[DFT (PBEsol)] BaSrCa2Au4Zn4 (space group C2/m): density = 8.098 g/cm³, mean distance to the nearest neighbour = 2.826 Å, lattice constant a = 17.42 Å, lattice constant b = 4.530 Å, lattice constant c = 7.888 Å, β of the conventional cell = 116.8 °
[HSE06 hybrid DFT] LaLi5F8 (space group I-4m2): theoretical band gap = 9.56 eV
[r2SCAN meta-GGA] GaAl₂PAs₂ (space group I-4m2), uniaxial strain ε = -2% along [001]: volume = 21.8 Å³/atom
[r2SCAN meta-GGA] Cs₄BeSb₂ (space group R-3m), lattice parameters set to Cs₄BeAs₂ values: mean distance to the nearest neighbour = 3.022 Å, mean distance from the Sb site to its first shell of neighbours = 2.217 Å
[r2SCAN meta-GGA] Rb4NaH5 (space group R-3m): hole mass (harmonic mean over directions) = 1.601 m_e
[PBEsol+D3] hawleyite (CdS): theoretical band gap = 0.97 eV [experimental value: band gap 2.4 eV (sphalerite)]
[DFT (PBEsol)] Pt₂NiAl₃ (space group R3m), (11-20) plane strained biaxially by -0.5%: volume = 16.3 Å³/atom
[r2SCAN meta-GGA] NaSr₂LaSe₄ (space group P2/m), (001) plane strained biaxially by -1% (remark: without LO-TO splitting): highest zone-center phonon = 182 cm-1
[DFT-LDA] TaNbN (space group P4/nmm): bulk modulus = 286 GPa
[DFT (PBEsol)] FePt2Sb (space group I4/mmm): lowest optical phonon at the zone centre (negative if imaginary) = 44.25 cm⁻¹
[OFR2] Cd₃Zn₃S₄Te₂ (space group P3m1): formation energy = -0.66 eV/atom
[MACE-MPA-0 (machine-learned potential)] ordered ZnSn₀.₅Si₀.₅As₁.₅P₀.₅ (space group P1): formation energy = -0.21 eV/atom
[r2SCAN meta-GGA] Sc2CH2 (space group P-3m1): lattice constant a = 3.364 Å, lattice constant c = 5.499 Å, density = 3.203 g/cm³, mean distance to the nearest neighbour = 2.159 Å, shortest distance from Sc to its first shell of neighbours = 2.123 Å, longest distance from Sc to its first shell of neighbours = 2.302 Å
[MACE-MPA-0 (machine-learned potential)] MnIr₅ (space group Cmmm): formation energy = -0.11 eV/atom
[optB88-vdW] Yb₂ScInO (space group P4/mmm): volume = 19.9 Å³/atom
[BEEF-vdW] MgLaCuZn (space group Imm2): volume = 21.9 Å³/atom
[SG4] PtPbAsO₆ (space group P312): density of states within about 0.2 eV of the Fermi level = 0.397 states/eV per atom, shear modulus (Hill average) = 52.94 GPa, Young's modulus (Hill average) = 134.4 GPa, elastic constant C11 = 252.1 GPa, elastic constant C12 = 122.3 GPa, elastic constant C13 = 54.86 GPa
[r2SCAN meta-GGA] MgP₂ (space group Pna2₁) (remark: doubtful: two programs disagree under PBEsol): volume = 23.1 Å³/atom
[GW (G₀W₀@r2SCAN)] CaC₂-III: theoretical smallest direct gap = 4.871 eV
[DFT (PBEsol)] MnP-type ZrTe: lattice constant a = 7.337 Å, lattice constant b = 3.730 Å, lattice constant c = 6.935 Å, density = 7.657 g/cm³, mean distance to the nearest neighbour = 2.855 Å [experimental value: a = 7.391, b = 3.772, c = 6.943 Å (293 K, diffraction, on the paper's own axes)]
[DFT-LDA] Li6AsO5I (space group F-43m): theoretical band gap = 3.53 eV
[HSE06 hybrid DFT] BaMoAsO6 (space group P312): largest spin moment on one atom = 0.608 μB
[HSE06 hybrid DFT] Nb₃Mo₅ (space group C2): density of states within about 0.2 eV of the Fermi level = 0.400 states/eV per atom
[DFT-LDA] KBe₂BO₃F₂ (space group R32): mean electronic relative permittivity = 2.245, long-wavelength refractive index (mean over directions) = 1.498, birefringence (extraordinary less ordinary index) = -0.089 [experimental value: refractive index 1.472 (single crystal, at 589.3 nm, in the basal plane, oil immersion), size of the birefringence 0.088 (at 400 nm, optically negative)]
[DFT (PBEsol)] Ti₂VAlC₂ (space group P3m1) (remark: doubtful): resistivity from phonons at 300 K (in the basal plane) = 28.16 μΩ cm, resistivity from phonons at 300 K (along c) = 121.1 μΩ cm, electron-phonon coupling constant λ = 0.180, electrons' mean free path at 300 K = 9.367 nm
[SevenNet-0 (machine-learned potential)] Sr8RuIr3 (space group Pm-3m), +1% uniaxial strain along [111]: energy relative to the unstrained cell = 0.152 meV/atom, uniaxial stress, positive in tension = 0.148 GPa
[HSE06 hybrid DFT] AlBP2 (space group P-4m2): theoretical smallest direct gap = 1.576 eV
[PET-OMat-S (machine-learned potential)] Y₃PdNiCuAl₃ (space group P-6): formation energy = -0.66 eV/atom
[HISS] ordered Mg₀.₅Cd₀.₅Sc₄Zr (space group I4/mmm), (110) plane strained biaxially by +0.8%: volume = 24.5 Å³/atom
[DFT (PBEsol)] Sc₃GaN (space group Pm-3m) (remark: without LO-TO splitting): highest zone-center phonon = 541 cm-1
[GFN1-xTB (tight binding)] B₅PAs₃Sb (space group R3m): elastic constant C44 = 103.0 GPa, Poisson's ratio (Hill average) = 0.192, Vickers hardness (empirical estimate) = 17.72 GPa, longitudinal speed of sound in a polycrystal = 7.614 km/s, transverse speed of sound in a polycrystal = 4.701 km/s, elastic Debye temperature = 648.4 K
[MS2] SnSi₅ (space group I-4m2) (remark: doubtful: it includes the strain energy of another functional's geometry): formation energy = 0.11 eV/atom